Calculated properties

Calculations on tetragonal CaMnRuSi<sub>2</sub> (P4/nmm, no. 129) with r2SCAN yield a mean atomic volume of 17.4 Å³ per atom.
Calculations on tetragonal Ni<sub>4</sub>BeGe (P4/mmm, no. 123) with r2SCAN yield a formation energy from the elements of -0.30 eV atom⁻¹.
With r2SCAN+rVV10, we obtain for tetragonal SnTa<sub>2</sub>O<sub>5</sub>Cl<sub>2</sub> (I4/mmm, no. 139) a formation energy from the elements of -2.38 eV atom⁻¹.
Calculations on tetragonal Mn<sub>2</sub>Al<sub>2</sub>Si (P4/nmm, no. 129) with r2SCAN yield a ρ<sub>calc</sub> of 4.62 g/cm³, an E<sub>compound</sub> − E<sub>competing</sub> phases of 27 meV atom⁻¹, an atomization energy per atom of 3.94 eV atom⁻¹ and a density of states at the Fermi level of 0.39 per eV per atom.
Calculations on Co3Be2P (P-3m1) with PBE yield a mean atomic volume of 9.1 Å³ per atom.
Calculations on rhombohedral LiZn<sub>4</sub>As<sub>3</sub> (R-3m, no. 166) with r2SCAN yield a mean atomic volume of 19.0 Å³ per atom.
With r2SCAN+D4, we obtain for (C4H6O2)(Br2) (C2/m) a formation energy from the elements of -0.31 eV atom⁻¹.
With r2SCAN, we obtain for Zr5Ga3 (P63/mcm) a ρ<sub>calc</sub> of 6.76 g/cm³, an E<sub>compound</sub> − E<sub>competing</sub> phases of 4 meV atom⁻¹, an atomization energy per atom of 5.20 eV atom⁻¹ and a density of states at the Fermi level of 0.63 per eV per atom.
With r2SCAN, we obtain for tetragonal Sn (I4/mmm, no. 139) a mean atomic volume of 37.5 Å³ per atom. Measurements on Sn (I41/amd) find a volume of 27.05 Å³/atom (diffraction).
With r2SCAN, we obtain for rhombohedral LaCeOs<sub>4</sub> (R-3m, no. 166) a bulk modulus B<sub>0</sub> of 205 GPa.
Calculations on trigonal MnTiI<sub>4</sub> (P-3m1, no. 164) with r2SCAN+U+rVV10 yield a ρ<sub>calc</sub> of 4.94 g/cm³ and an E<sub>compound</sub> − E<sub>competing</sub> phases of 1 meV atom⁻¹.
Calculations on Mg3ZnS4 (P63mc) with r2SCANh yield a theoretical direct gap E<sub>g</sub>^dir of 4.22 eV, a ρ<sub>calc</sub> of 2.53 g/cm³ and an E<sub>compound</sub> − E<sub>competing</sub> phases of 27 meV atom⁻¹.
Calculations on orthorhombic K<sub>2</sub>CaMgP<sub>2</sub> (Ibam, no. 72) with HSE06 yield a theoretical band gap E<sub>g</sub> of 2.31 eV.
Calculations on rhombohedral Cs<sub>2</sub>RbLuF<sub>6</sub> (R-3, no. 148) with HSE06 yield a mean atomic volume of 22.5 Å³ per atom.
Calculations on CsCl-type USb with r2SCAN yield a mean atomic volume of 26.6 Å³ per atom. Measurements on USb (Fm-3m) find a volume of 29.85 Å³/atom (diffraction).
Calculations on V<sub>F</sub><sup>0</sup> in triclinic CaAuF<sub>7</sub> (P-1, no. 2) with r2SCAN yield a vacancy formation energy of the most electronegative element of 1.51 eV and a change in net spin moment caused by a single vacancy of 1 μB.
Calculations on tetragonal LaVO<sub>4</sub> (I4<sub>1</sub>/amd, no. 141) with a learned potential, quasi-harmonic to first order, on a structure that the potential relaxed and DFT didn't yield an average linear thermal expansion coefficient at room temperature (machine-learning potential) of 2.4 ppm/K, an average linear CTE (300–1000 K, MLIP) of 3.3 ppm/K, a Grüneisen parameter γ at room temperature (MLIP) of 0.41, a thermal pressure coefficient αK_T at room temperature (MLIP) of 0.85 MPa/K, a MLIP-predicted coefficient of thermal expansion α<sub>a</sub> at room temperature of 0.5 ppm/K and a linear thermal expansion coefficient along the b axis at room temperature from a machine-learned potential of 0.5 ppm/K. Experimentally, LaVO4 (P21/c) has a linear thermal expansion coefficient of 9.74 10⁻⁶/K (303 to 1173 K, high-temperature powder XRD).
With r2SCAN, we obtain for trigonal Ag<sub>2</sub>ZrSe<sub>3</sub> (P31m, no. 157) a formation energy from the elements of -0.80 eV atom⁻¹.
With HSE06, we obtain for BiAlO3 (Cm) a theoretical direct gap E<sub>g</sub>^dir of 3.59 eV.
With r2SCAN, we obtain for Rb2HfF6 (C2/c) a mean atomic volume of 15.7 Å³ per atom. In the lab, Rb2HfF6 (P-3m1) shows a volume of 17.43 Å³/atom (diffraction).
With HSE06, we obtain for KLiS2O7 (P2) a mean atomic volume of 16.8 Å³ per atom.
Calculations on cubic NpRu (Pm-3m, no. 221) with PBE yield a ρ<sub>calc</sub> of 14.68 g/cm³, an E<sub>compound</sub> − E<sub>competing</sub> phases of 79 meV atom⁻¹, an atomization energy per atom of 5.95 eV atom⁻¹ and a density of states at the Fermi level of 1.59 per eV per atom.
Calculations on marcasite-type OsN<sub>2</sub> with r2SCAN yield a magnetization M of 0.00 μB per atom.
Calculations on rhombohedral K<sub>2</sub>HfCl<sub>6</sub> (R-3, no. 148) with r2SCAN yield a theoretical band gap E<sub>g</sub> of 4.71 eV.
Calculations on Sc2BeC2 (I4/mmm) with PBE yield a modulus of elasticity in shear of 61 GPa and a modulus of elasticity in tension of 158 GPa.
With HSE06, we obtain for cubic BaTiF<sub>6</sub> (Fm-3m, no. 225) a theoretical band gap E<sub>g</sub> of 7.27 eV.
With r2SCAN+rVV10, we obtain for KBi (P21/c) a magnetization M of 0.00 μB per atom.
With r2SCAN+rVV10 fit to orders, mean field, we obtain for K2AgFeI6 (P21/c) (transition: Néel) a mean-field Néel temperature T_N from energy mapping of 142 K.
Calculations on OsSbAs (P21/c) with r2SCAN yield a ρ<sub>calc</sub> of 11.09 g/cm³, an E<sub>compound</sub> − E<sub>competing</sub> phases of 27 meV atom⁻¹ and an atomization energy per atom of 4.66 eV atom⁻¹.
Calculations on tetragonal Ba<sub>3</sub>Yb<sub>2</sub>O<sub>5</sub>Br (P4/mmm, no. 123) with r2SCAN+rVV10 (remark: the magnetic order is undecided) yield a largest site-resolved magnetic moment of 0.50 μB, a saturation magnetization of 0.05 T, a Fermi-level spin polarization magnitude of 100 % and an energy of the lowest non-ferromagnetic order relative to the ferromagnetic state of 0.0 meV per magnetic atom.
With PBEsol, we obtain for monoclinic CsTlAl<sub>2</sub>O<sub>4</sub> (C2, no. 5) a formation energy from the elements of -2.34 eV atom⁻¹.
Calculations on Bi2NiMnO6 (R3) with r2SCAN+U yield a magnetization M of 0.50 μB per atom. Measurements on Bi2NiMnO6 (C2) find a saturation moment per atom of 0.4 μB (bulk).